Formula & Space group & Case & observed & Theory & Remark & Computed energy band gap [eV] \\
\hline
MgAg2Al2 & C2/m & +3.6% biaxial strain in the (001) plane & - & r2SCAN+SOC & - & 0.0 \\
zinc-blende boron phosphide & - & - & band gap 2.1 eV & WC & - & 1.2 \\
CuY₂Mg & P4mm & in the MgY₂Ag lattice & - & LDA+SOC & - & 0.0 \\
BiAsSeTe₂ & R3̄m & in the BiSbSeTe₂ lattice & - & rVV10 & - & 0.0 \\
HgCaO₂ & R3̄m & - & - & HSE06 & - & 3.8 \\
VMoN2 & Amm2 & - & - & HSE06 & - & 0.0 \\
YGe₂TaO₈ & I4̄m2 & - & - & HSE06 & - & 5.3 \\
ordered Mg₀.₂₅Zn₀.₇₅Se₀.₅Te₀.₅ & P3m1 & in the CdZn₃Se₂Te₂ lattice & - & GW (G0W0@HSE06) & - & 1.9 \\
CoNiTe4 & P21/c & - & - & WC & - & 0.0 \\
Al₂In₄As₃Sb₃ & P3m1 & in the In₄Al₂P₃Sb₃ lattice & - & HSE06 & - & 0.3 \\
In₂AuSbTe₂ & I4̄m2 & in the AgIn₂SbTe₂ lattice & - & rev-vdW-DF2 & - & 0.0 \\
Sn₂ZrS₂Se₄ & C2/m & - & - & rev-vdW-DF2 & doubtful: the gap is so narrow that the bands may be crossed or inverted & 0.0 \\
AlIn2B2As5 & Cm & - & - & r2SCAN & - & 0.5 \\
Li₅NCl₂ & Immm & - & - & M08-SO & - & 5.0 \\
Sr₃Ba₃Te₂Se₄ & C2 & - & - & HSE12 & - & 2.9 \\
RuTa & Pmmn & in the MoRu lattice & - & r2SCAN+rVV10 & - & 0.0 \\